Simulation summary

AgCu5 (P4/mmm, No. 123) by r²SCAN+SOC -> average volume per atom 12.4 A^3/atom
PtCu (Cmcm, No. 63) by PET-OMat-S (machine-learned potential) -> average volume per atom 13.8 A^3/atom
ZnCd4S2Te3 (R3m) by DFT (PBEsol) -> average volume per atom 29.0 A^3/atom
CsPbSe3 (P-1, No. 2) by DFT (PBEsol) -> average volume per atom 36.2 A^3/atom
TeO2 (Fdd2, No. 43), at a pressure of 10 GPa by rMS-RPBEl -> average volume per atom 13.7 A^3/atom; vs experimental value: TeO2 (P41212) at ambient pressure: volume 14.66 Å³/atom (diffraction)
TaWMoP3 (R3, No. 146) by r2SCAN meta-GGA -> average volume per atom 14.9 A^3/atom
TiGeO4 (P2_1/c, No. 14) by PET-OMAD-S (machine-learned potential) -> average volume per atom 9.9 A^3/atom
D03 Fe3Al, biaxial ε_∥ = -1%, (001) plane by MEAM (force field) -> average volume per atom 11.8 A^3/atom
half-Heusler HfPdSn (F-43m) by r2SCAN meta-GGA -> average volume per atom 21.0 A^3/atom; vs experimental value: volume 20.83 Å³/atom (diffraction)
Zr3C2 (R-3c, No. 167) by HSE06 hybrid DFT -> average volume per atom 15.3 A^3/atom
ordered WTiS3.5Se0.5 (P3m1, No. 156), biaxial ε_∥ = -1.5%, (0001) plane by HSE06+D3(BJ) -> average volume per atom 17.2 A^3/atom
Hf2RhAu3 (P4mm, No. 99), -1% uniaxial strain parallel to [110] by HISS -> average volume per atom 17.6 A^3/atom
Li3MoO3F3 (R3), -2% biaxial strain in the (0001) plane by r²SCAN+SOC -> average volume per atom 9.9 A^3/atom
ZrSi2CGe2 (Imm2), +3% biaxial strain in the (100) plane by r2SCAN meta-GGA -> average volume per atom 19.6 A^3/atom
LaRh2Pt3 (Cmmm, No. 65) by vdW-DF2 -> average volume per atom 20.3 A^3/atom
MgNiSi (P4/nmm, No. 129) by DFT (PBEsol) -> average volume per atom 14.8 A^3/atom
ScLiGaAl (Pmmm, No. 47) by r2SCAN meta-GGA -> average volume per atom 17.2 A^3/atom
InNbO4 (P2/c) by HSE06 hybrid DFT -> average volume per atom 12.0 A^3/atom; vs experimental value: volume 11.96 Å³/atom (diffraction)
YZn2SbO6 (R3, No. 146) by SevenNet-0 (machine-learned potential) -> average volume per atom 12.3 A^3/atom
ordered GaP0.5As0.25Sb0.25 (Pmm2, No. 25) by DFT-LDA -> average volume per atom 22.2 A^3/atom
Pd3FeCu2 (P4/mmm, No. 123) by HSE06 hybrid DFT -> average volume per atom 13.7 A^3/atom
CaMg2Sb2 (P-3m1), +1% uniaxial strain along [11-20] by DFT (PBEsol) -> average volume per atom 28.0 A^3/atom; vs experimental value: unstrained CaMg2Sb2 (P-3m1): volume 28.51 Å³/atom (diffraction)
W2ZnO4 (Fd-3m) by HSE06 hybrid DFT -> average volume per atom 11.0 A^3/atom
ordered In0.2Al0.8N (R-3m, No. 166), at a pressure of 8 GPa by SCAN+rVV10 -> average volume per atom 8.8 A^3/atom
Sn2PtS2Se4 (P3m1) by rVV10 -> average volume per atom 24.0 A^3/atom
Cd6Se3STe2 (C2, No. 5) by DFT (PBEsol) -> average volume per atom 29.4 A^3/atom
ZnSO4 (I-4, No. 82) by DFT-LDA -> average volume per atom 14.1 A^3/atom; vs experimental value: ZnSO4 (Pnma): volume 11.55 Å³/atom (diffraction)
Pb2CdS3 (Immm, No. 71) by DFT (PBEsol) -> average volume per atom 23.7 A^3/atom
FeAl (Imma) by r²SCAN+rVV10 -> average volume per atom 12.6 A^3/atom; vs experimental value: FeAl (Pm-3m): volume 12.32 Å³/atom (diffraction)
RhAs2 (P2_1/c, No. 14) by PET-OMat-S (machine-learned potential) -> average volume per atom 17.9 A^3/atom
Sr4As2HBr (R-3m, No. 166) by PET-OMAD-S (machine-learned potential) -> average volume per atom 29.4 A^3/atom
CuY2S3 (P-3m1, No. 164) by r2SCAN meta-GGA -> average volume per atom 19.7 A^3/atom